DFT results

Within HSE06, CrAsS4 (C2/m) is found to have a mean density of states in a window of roughly ±0.2 eV centred on EF of 0.194 states/eV per atom, a degree of spin polarisation around EF of 49.80 % and a maximum atom-resolved spin moment of 2.834 μ_B. Zn4O3S (I-42m) (at 4 GPa) was studied in HSE06, where its calculated lowest direct bandgap equals 2.424 eV. Within LDA, Zn2SeTe (P3m1) is found to have a calculated Eg of 0.5 eV. Experimentally, ZnSe0.5Te0.5 (alloy, F-43m) has a band gap of 2.3 eV. Within PBEsol, BeCdZn2Se4 (Pmm2) is found to have a shear sound speed (polycrystalline) of 2.273 km s⁻¹ and a ΘD (elastic) of 269.5 K. Within PBEsol+D3(BJ), RbKCaH4 (I4mm) is found to have an elastic stiffness coefficient c13 of 9.06 GPa, an elastic stiffness coefficient c33 of 45.86 GPa, an elastic stiffness coefficient c44 of 11.14 GPa, a polycrystalline Poisson's ratio ν (Hill average) of 0.223, a polycrystalline longitudinal sound velocity of 4.429 km s⁻¹ and a shear sound speed (polycrystalline) of 2.645 km s⁻¹. Within r2SCAN, Cu2CdSiSe4 (I-42m) is found to have a lowest q = 0 optical phonon frequency ν_opt (minus sign if imaginary) of 46.75 cm^-1. Within PBEsol, SrMgS4 (I222) is found to have a hole effective mass mh* harmonically averaged over directions of 0.718 mₑ, a G_Hill of 26.41 GPa, a polycrystalline Young's modulus (Hill) of 67.55 GPa, a polycrystalline Poisson's ratio ν (Hill average) of 0.279 and a polycrystalline longitudinal sound velocity of 5.237 km s⁻¹. Within r2SCAN, ordered Mg0.5Cd0.5S0.25Te0.75 (Cm) is found to have a shortest center-to-vertex distance in the S coordination polyhedron of 2.541 angstrom and a d_max from S to its first coordination shell of 2.599 angstrom. VIrPb (F-43m) was studied in PET-OMat-S (machine-learned potential), where its G_Hill equals 8.03 GPa, its polycrystalline Young's modulus (Hill) equals 23.69 GPa, its elastic stiffness coefficient c11 equals 194.2 GPa, its elastic stiffness coefficient c12 equals 140.0 GPa, its elastic stiffness coefficient c44 equals 2.41 GPa and its polycrystalline Poisson's ratio ν (Hill average) equals 0.475. Within PBEsol, HfZr2Ir6Pt3 (C2/m) is found to have a K0 of 288 GPa. Within rVV10, GeSc4STe6 (P-3m1) is found to have a volume per atom of 29 A^3/atom. scrutinyite (plumbic oxide) (-0.5% uniaxial strain along [100]) was studied in r2SCAN, where its d_max from O to its first coordination shell equals 2.233 angstrom and its mean transverse normal strain equals 0.232 %. Within HSE06, ordered CuInTe1.5S0.5 (C2) is found to have a calculated Eg of 1.0 eV. VPdGe (P-62m) was studied in HSE06 (remark: not the ground state; doubtful: it includes the strain energy of another functional's geometry), where its formation energy equals -0.6 eV/atom. 3R-copper(I) gallium oxide (+1.6% uniaxial strain along [0001], other dimensions held) was studied in PBEsol (remark: without LO-TO splitting), where its ω_max(Γ) equals 674 cm^-1. Measurements on unstrained CuGaO2 (rhombohedral delafossite, R-3m) find a highest zone-centre phonon of 729 cm⁻¹ (Raman spectroscopy). titanium monosilicide (TiSi) (Cmcm) was studied in PBEsol, where its volume per atom equals 15 A^3/atom. HfTi3Ta4Ge4 (I4mm) was studied in r2SCAN+SOC, where its volume per atom equals 17 A^3/atom. Within BEEF-vdW, PtNi2Ge3 (P4/mmm) is found to have a volume per atom of 14 A^3/atom. Within rVV10, BCl (P42/nmc) (at 1.5 GPa) is found to have a lowest q = 0 optical phonon frequency ν_opt (minus sign if imaginary) of 24.99 cm^-1. AgCu3O2 (P2) (on the lattice of InCu3O2) was studied in r2SCAN, where its average distance from each atom to its closest neighbor equals 1.927 angstrom and its average nearest-neighbor distance at the 2-coordinate Ag site equals 2.313 angstrom. Within r2SCAN, Ta3ZrW2 (P4/mmm) (+1% uniaxial strain along [001]) is found to have a volume per atom of 18 A^3/atom. Na2RhO2F (P-3m1) was studied in r2SCAN, where its static relative permittivity equals 8. La6WO12 (R-3) was studied in HSE06, where its calculated Eg equals 4.7 eV. Within GW (G0W0 from PBEsol), BaMoO4 (Cmcm) is found to have a calculated Eg of 6.5 eV. In the lab, BaMoO4 (I41/a) shows a band gap of 4.43 eV (Urbach fit of absorption edge). Within PBEsol, Cd2BeSSe2 (P3m1) (remark: without LO-TO splitting) is found to have an ω_max(Γ) of 584 cm^-1. Within HSE06, NbMnFe (Imma) is found to have a ΘD (elastic) of 333.4 K. Ta2CN (Cmc21) was studied in MS2, where its volume per atom equals 11 A^3/atom. Within r2SCAN, AgPd2Pt5 (Amm2) is found to have a polycrystalline longitudinal sound velocity of 4.060 km s⁻¹, a shear sound speed (polycrystalline) of 1.712 km s⁻¹ and a ΘD (elastic) of 231.5 K. V2Pd5Pt (I4/mmm) was studied in SevenNet-l3i5 (machine-learned potential) (remark: not the ground state), where its formation energy equals -0.3 eV/atom. Within PBEsol, Fe3PtMn2 (Cmmm) (on the lattice of Fe3PtPd2) (remark: doubtful) is found to have a mean density of states in a window of roughly ±0.2 eV centred on EF of 1.496 states/eV per atom. HfZr2S6 (P-31m) was studied in TASK, where its calculated Eg equals 1.7 eV. Within MS-PBEl, PtPdSi (F-43m) is found to have a volume per atom of 15 A^3/atom.